First-principles data

When 1T-SnSSe is calculated with rev-vdW-DF2, the mean electron mass is 0.32 electron masses.
When orthorhombic ordered AuIn₀.₅Al₁.₅ (Fmm2) is calculated with MACE-MPA-0 (machine-learned potential), the energy of formation is -0.2 eV per atom.
When orthorhombic ordered GeZr₀.₅Hf₀.₅O₃ (Pmm2) is calculated with GGA-PBEsol, the mean electron mass is 0.55 electron masses.
When tetragonal Mn2 Ni3 Pt3 (P4mm) (+2% uniaxial strain along [100]) is calculated with GGA-PBEsol, the volume is 13 Å³ per atom.
When orthorhombic Al2 Hf1 Mg1 O6 (Pmma) (Pmma order with 67% unlike pairs) is calculated with GGA-PBE, the density is 6.036 g/cm³, the mean distance to the nearest neighbour is 1.926 Å, the lattice constant a is 7.497 Å, the lattice constant b is 5.174 Å and the lattice constant c is 5.004 Å.
When CuAu-ordered In₀.₅Ga₀.₅Sb is calculated with PET-MAD-S 1.6+D3(BJ) (machine-learned potential), the volume is 31 Å³ per atom.
When Mo2Pd3 (Cmcm) is calculated with r²SCAN, the volume is 15 Å³ per atom.
When tetragonal Cd2 Te3 Zn1 (I-4m2) is calculated with GGA-PBE, the volume is 34 Å³ per atom.
When orthorhombic Mn2 O5 Sr2 (Pbam) (-0.75% biaxial strain in the (010) plane) is calculated with r²SCAN (remark: not the ground state), the longest distance from O to its first shell of neighbours is 2.022 Å and the strain normal to the (010) plane is 0.633 %.
When B2HfO5 (P21/c) (+4.5% shear strain between [001] and [010]) is calculated with GGA-PBE (remark: doubtful), the hole mass (harmonic mean over directions) is 4.059 m_e.
We ran GGA-PBEsol on monoclinic Al2 As1 Ga1 Sb2 (Cm) and found that its density is 4.559 g/cm³, its mean distance to the nearest neighbour is 2.543 Å, its lattice constant a is 18.41 Å, its lattice constant b is 4.239 Å, its lattice constant c is 8.481 Å and its β of the conventional cell is 103.3 °.
When trigonal Al2 As1 In1 Sb2 (P3m1) (at 6 GPa) is calculated with GGA-PBEsol, the mean electron mass is 0.08 electron masses.
When Sr2TiZrSe6 (P4/mmm) is calculated with GGA-PBE, the density of states within about 0.2 eV of the Fermi level is 0.258 states/eV per atom.
When TiO2 (Fd-3m) is calculated with GFN1-xTB (tight binding), the volume is 21 Å³ per atom. In experiments on TiO2 (P42/mnm), the volume is 10.38 Å³/atom (diffraction).
We ran SevenNet-0 (machine-learned potential) on trigonal Al1 F6 Li1 Mg1 (P-31c) and found that its shear modulus (Hill average) is 48.77 GPa, its Young's modulus (Hill average) is 121.5 GPa, its elastic constant C11 is 140.0 GPa, its elastic constant C12 is 48.84 GPa, its elastic constant C13 is 52.32 GPa and its elastic constant C33 is 130.0 GPa.
We ran GGA-PBEsol on orthorhombic In1 La2 Ru6 Si3 (Pmm2) (-1.5% uniaxial strain along [001]) and found that its density of states within about 0.4 eV of the Fermi level is 0.823 states/eV per atom and its uniaxial stress, positive in tension is -1.707 GPa.
We ran LDA on rutile-type iridium oxide (-0.75% biaxial strain in the (001) plane) and found that its density of states within about 0.2 eV of the Fermi level is 0.436 states/eV per atom, its energy relative to the unstrained cell is 1.844 meV/atom and its mean in-plane stress, positive in tension is -3.936 GPa.
We ran PBE0@PBE on a sheet of SnPtS2Se2 (remark: doubtful) and found that its ionization potential is 6.4 eV.
When cubic trinickel aluminide (Fm-3m) is calculated with LAK, the calculated band gap is 0.0 eV. As measured, Ni3Al (Cu3Au type, Pm-3m) has a band gap of 0 eV (a metal, no gap).
We ran PET-OMat-S (machine-learned potential) on hexagonal Mo1 N2 Ti1 (P-6m2) (-3% biaxial strain in the (10-10) plane) and found that its volume is 10 Å³ per atom.
When CaF2-type nickel disilicide (+1% biaxial strain in the (110) plane) is calculated with GGA-PBEsol, the volume is 13 Å³ per atom. As measured, unstrained NiSi2 (Fm-3m) has a volume of 13.17 Å³/atom (diffraction).
We ran AM05 on cubic Co1 Pd1 (Pm-3m) and found that its volume is 13 Å³ per atom.
When monoclinic Al1 Ga1 O3 (Cm) (+2% biaxial strain in the (001) plane) is calculated with GGA-PBEsol, the lattice constant a is 12.28 Å, the lattice constant b is 3.043 Å, the lattice constant c is 5.683 Å, the density is 4.669 g/cm³, the mean distance to the nearest neighbour is 1.837 Å and the shortest distance from Ga to its first shell of neighbours is 1.823 Å.
We ran r²SCAN on zinc oxide (+5.4% shear strain between [0001] and [11-20]) and found that its calculated band gap is 1.1 eV. Measurements on unstrained ZnO (wurtzite, P63mc) find a band gap of 3.2 eV.
When orthorhombic Ba1 O6 Pb1 Zr2 (Pmm2) is calculated with SevenNet-0 (machine-learned potential), the volume is 15 Å³ per atom.
When alpha-silicon nitride (+1.5% uniaxial strain along [1-100]) is calculated with MACE-MPA-0+D3(BJ) (machine-learned potential), the energy relative to the unstrained cell is 2.512 meV/atom and the uniaxial stress, positive in tension is 5.189 GPa.
When hexagonal cobalt aluminide (P-6m2) is calculated with GGA-PBE, the volume is 12 Å³ per atom.
When fcc cobalt is calculated with GGA-PBEsol, the elastic constant C12 is 196.9 GPa, the elastic constant C44 is 166.3 GPa and the largest spin moment on one atom is 1.701 μB. Experiment gives it a C12 of 160 GPa (298 K) and a C44 of 92 GPa (298 K). Experiment gives Co (cubic close-packed (fcc), nanocrystalline, Fm-3m) an ordered moment of 1.8 μB (film, 21.6 nm, for Co, 300 K, SQUID magnetometry).
We ran LDA on rhombohedral Ag1 Au1 Cl6 Tc1 (R3) and found that its energy of formation is -0.6 eV per atom.
We ran PET-MAD-S 1.6 (machine-learned potential) on rhombohedral ordered Sc₀.₇₅In₀.₂₅N (R-3m) and found that its energy of formation is -1.7 eV per atom.
When Al2PAs (P-4m2) is calculated with LDA, the volume is 21 Å³ per atom.
We ran SCAN on Re3Mn3In2C2 (P-4m2) (-4.5% biaxial strain in the (001) plane) (remark: not the ground state) and found that its net moment is 0.8 μB per atom.